Calculated properties

According to PBEsol, at 300 K with vibrations, NaTbTl4Pb2 [I4/mmm] has an atomic volume at 300 K with phonon contributions (PBEsol) of 27.44 Å³/atom.
At the PBEsol, at 300 K with vibrations level, hexagonal ScCuGe [P-62m, no. 189] shows an atomic volume at 300 K with phonon contributions (PBEsol) of 15.91 Å³/atom.
In the lab, BaAu2 (P6/mmm) shows a volume of 27.44 Å³/atom (diffraction). According to PBEsol, at 300 K with vibrations, hexagonal BaAu2 [P6/mmm, no. 191] has an atomic volume at 300 K with phonon contributions (PBEsol) of 27.53 Å³/atom.
According to PBEsol, at 300 K with vibrations, orthorhombic Nb3SnH [Ama2, no. 40] has an atomic volume at 300 K with phonon contributions (PBEsol) of 15.21 Å³/atom.